Computed values

Q: What does PBEsol give for CdZnTiSe<sub>4</sub> (I-4) (+3% biaxial strain in the (001) plane)?
A: The directionally averaged hole effective mass (harmonic mean) is 1.200 m_e, the strain energy is 6.564 meV atom⁻¹ and the avg. in-plane stress (+ = tension) is 1.440 GPa.

Task: estimate the PET-OMAD-S (machine-learned potential) result for orthorhombic BaTiO<sub>3</sub> (-1% biaxial strain in the (001) plane).
Answer: mean atomic volume 12.6 Å3/atom
Experimentally, unstrained BaTiO3 (Amm2) has a volume of 12.87 Å³/atom (diffraction).